Calculated properties

Formula & Symmetry & System & Functional & Remark & Result & lab value \\
\hline
IrRu2NiGe2 & P-4m2 & (001) face, 12.5 Å thick film & MACE-MPA-0 (machine-learned potential) & - & surface energy 1.56 J/m2 & - \\
TaMoC2 & P-6m2 & (11-20) face, 7.4 Å thick film & DFT (PBEsol) & - & work function 4.22 eV & - \\
ZnO (zinc oxide) & - & (100) slab, thickness: approx. 11 Å & DFT (PBEsol) & - & calculated band gap 0.97 eV & - \\
CuCrS2 (copper chromium disulfide) & R3m & neutral antisite Cu on the S sublattice (4-fold site), 28-atom supercell, elemental reference states & DFT (PBEsol) & - & defect formation energy 4.02 eV & - \\
Al2NP & R3m & (11-20) face, 6.9 Å thick film & rSCAN & doubtful: it includes the strain energy of another functional's geometry & surface energy 0.56 J/m2 & - \\
MgCdZn2O4 & Pm & - & DFT (PBEsol) & - & energy of mixing from CdZnO2 and MgZnO2 in the P3m1 structure -1.944 meV/atom & - \\
Cs2AgBiBr6 & Fm-3m & K substituting for Ag, 1 in 4 & DFT (r2SCAN) & doubtful & calculated widest gap near the Fermi level 1.617 eV & undoped Cs2AgBiBr6 (double perovskite, Fm-3m): band gap 1.95 eV (single crystal, indirect) \\
Ge4S2SeTe & Pm & two-dimensional structure, 1L nanosheet & GLLB-SC & doubtful & mean electron mass 0.21 m_e & - \\
Sc3HfZr2FeTe2 & Pm & - & DFT (r2SCAN) & doubtful & density of states within about 0.4 eV of the Fermi level 0.834 states/eV per atom & - \\
In2Ga3AlAs6 & Cm & neutral missing In atom (site 2 of 2), 36-atom supercell, elemental reference states & MACE-MPA-0 (machine-learned potential) & - & defect formation energy 2.02 eV & - \\
AlInB2N4 & Cm & - & DFT (PBEsol) & - & hole mass (harmonic mean over directions) 0.951 m_e & - \\
ordered Mg0.75Zn0.25O & P4/mmm & (110) face, 4.2 Å thick film & PBE+D3(BJ) & - & ionization energy 4.91 eV & - \\
SnSi2Ge3 & P3m1 & (11-20) surface, 6.0 Å film, hydrogen-capped & DFT (r2SCAN) & - & calculated smallest direct gap 1.708 eV & - \\
TaWMoP3 & Amm2 & neutral antisite W on the Mo sublattice, 30-atom supercell, elemental reference states & DFT (PBEsol) & - & defect formation energy 0.49 eV & - \\
GaSb (gallium antimonide) & - & (110) slab, ~13 Å thick, outermost Sb replaced by As & DFT (PBE) & - & ionization energy 4.58 eV & - \\
Sb (antimony) & - & (0001) slab, ~11 Å thick, outermost Sb replaced by Sn & hybrid DFT (HSE06) & - & calculated band gap 0.00 eV & - \\
CdHgSeTe & P3m1 & (11-20) face, 4.4 Å thick film & DFT (LDA) & - & electron affinity 3.93 eV & - \\
CrMnB8 & C2/m & (100) surface, 10.8 Å film & BLYP & - & density of states within about 0.2 eV of the Fermi level 0.211 states/eV per atom & - \\
Si4C3Ge & Cm & (010) face, 6.4 Å thick film & DFT (PBE) & - & ionization energy 4.88 eV & - \\
rock-salt rubidium iodide & - & Te dopant on an I site, substituted fraction x = 1/16 & DFT (LDA) & doubtful: it includes the strain energy of another functional's geometry & substitution energy 3.15 eV & - \\
SnCSi6 & P-42m & neutral C vacancy, 32-atom cell & hybrid DFT (HSE06) & - & calculated gap between filled and empty levels 0.038 eV & - \\
ScTaO4 (scandium tantalate) & Cmc2_1 & - & DFT (PBE) & - & lattice constant a 3.751 Å; lattice constant b 15.92 Å; lattice constant c 5.264 Å; density 6.127 g/cm³; mean distance to the nearest neighbour 1.970 Å; mean distance from Sc to its 7 nearest neighbours 2.276 Å & - \\
ZnGa2S4 & I-42m & - & DFT (PBEsol) & - & volume 20.5 Å³/atom & - \\
zinc-blende cadmium sulfide & - & (110) face, 6.2 Å thick film & DFT (PBE) & - & ionization energy 5.89 eV & CdS (phase not stated): ionisation energy 6.7 eV (single crystal, (110) face, 1x1 surface) \\
CsMn2P2 & I4/mmm & - & PET-OMat-S (machine-learned potential) & - & volume 21.7 Å³/atom & volume 23.87 Å³/atom (diffraction) \\
In (indium) & - & (10-11) slab, ~12 Å thick, outermost In replaced by Sn & DFT (PBE) & - & mean distance to the nearest neighbour 3.162 Å; height between the outermost atoms 8.338 Å; distance from a replaced site to the nearest atom of the rest of the film 3.269 Å & - \\
MoS2 (molybdenum disulfide) & - & two-dimensional structure & DFT (LDA) & - & ionization energy 6.17 eV & - \\
GeSi2C2Sn & P3m1 & Al dopant on a Si site (site 2 of 4), substituted fraction x = 1/12 & DFT (PBE) & doubtful: it includes the strain energy of another functional's geometry & substitution energy 0.04 eV & - \\
GaAl4P4As & Cm & - & RPBE & - & calculated widest gap near the Fermi level 1.571 eV; calculated gap between filled and empty levels 1.571 eV & - \\
ScCuS2 & P3m1 & - & DFT (PBEsol) & - & volume 17.6 Å³/atom & volume 18.40 Å³/atom (diffraction) \\
hexagonal close-packed ruthenium & - & (0001) face, 12.9 Å thick film & DFT (PBEsol) & - & density of states within about 0.2 eV of the Fermi level 1.024 states/eV per atom & - \\
ordered Hf0.5Ti0.5Si2 & P2/c & (001) face, 6.1 Å thick film & DFT (PBE) & - & work function 4.60 eV & - \\